First-principles data

Task: estimate the r²SCAN result for cubic vacancy-ordered double perovskite rubidium hexaiodostannate.
Answer: E_f -1.0 eV atom⁻¹

Q: What does r2SCAN+DMFT at 600 K with a fixed double counting, paramagnetic, with an assumed rate for phonons give for Mn13Fe3 (Amm2)?
A: The DMFT resistivity at 600 K is 105 μΩ cm and the Seebeck coefficient S of the paramagnetic phase at T = 600 K from DMFT is -4 μV K⁻¹.

Task: estimate the G0W0 from r2SCAN result for Mg4Nb6O19 (I23).
Answer: computed minimum direct G0W0 band gap without excitonic effects 3.99 eV

Task: estimate the r2SCAN+rVV10 result for CsRb2BP2 (C2/c).
Answer: volume 33 A^3/atom

Task: estimate the r2SCAN+rVV10 result for Na2SrGeSe4 (I-42m).
Answer: net magnetization 0.0 μB/atom

Q: What does HSE06+D3 give for hexagonal GaTe (P63/mmc)?
A: The E_f is -0.4 eV atom⁻¹.
In the lab, GaTe (C2/m) shows a formation enthalpy of -78.8 kJ/mol (298 K, calorimetry).

Task: estimate the r2SCAN+rVV10 result for In4Se3 (tetraindium triselenide) (Pnnm).
Answer: modulus of rigidity 18 GPa and Young's modulus 47 GPa
Experimentally, it has a Young's modulus of 47 GPa (ultrasonic pulse-echo).

Task: estimate the r²SCAN result for Pm3CO2 (C2/c).
Answer: E_f -2.3 eV atom⁻¹

Task: estimate the HSE06 result for La3AgGeS7 (P6_3).
Answer: minimum vertical separation between the two lowest conduction bands near the CBM (HSE06, up to 5 eV) 0.37 eV

Task: estimate the HSE06 result for Pb2MgO3 (Pnma).
Answer: computed minimum direct band gap 3.11 eV

Q: What does r2SCAN, with independent particles give for LaNiHg (Cmcm)?
A: The extinction coefficient κ of the film at a wavelength of 248 nm is 2.12 and the film refractive index at 248 nm is 1.16.

Q: What does ensemble Monte Carlo (on r2SCAN's valleys corrected by HSE06) give for AgMg2GaS4 (Pmn2_1) (bands: hse06, direction: fastest, kelvin: 300, field: 100, length: 50)?
A: The mean electron velocity over the first 50 nm of travel (E = 100 kV/cm) is 1.70 10⁷ cm/s and the Monte Carlo electron mobility along the field is 380 cm²/Vs.

Q: What does r²SCAN give for MgHgS2 (P-4m2)?
A: The phonon thermal conductivity κph in the direction where it is highest, from the Boltzmann equation with r2SCAN at 300 K is 3.07 W/m·K.

Q: What does Boltzmann equation in r2SCAN+rVV10 give for BiSb3Te6 (R3m)?
A: The coherence fraction κC/(κP + κC) at 300 K from r2SCAN BTE calculations is 15.00 %, the mean relative phonon linewidth at 300 K (BTE, r2SCAN) is 3.30 % and the average κL at 300 K (BTE, r2SCAN) is 1.25 W/m·K.
As measured, Bi0.5Sb1.5Te3 (alloy, R-3m) has a thermal conductivity of 1.42 W/(m K) (298 K, with 4 wt% excess Te and 1 wt% Se added, total conductivity).

Q: What does Boltzmann equation in r2SCAN give for zircon-type yttrium arsenate?
A: The ratio of maximum to minimum directional lattice thermal conductivity at 300 K from the Boltzmann transport equation with the r2SCAN functional is 1.62, the r2SCAN BTE phonon thermal conductivity κph in the direction of poorest heat conduction at 300 K is 11.11 W/m·K, the average frequency-normalised phonon broadening at 300 K at the r2SCAN level is 1.2 % and the average κL at 300 K (BTE, r2SCAN) is 13.40 W/m·K.

Task: estimate the r²SCAN result for Sc6CN2 (C2/m).
Answer: width of the hyperbolic energy window 0.00 eV, chroma √(a*² + b*²) 16, color coordinate L* 65, CIELAB red–green component 9, CIELAB yellow-blue coordinate b* 14 and minimum plasma frequency over polarization directions 1.45 eV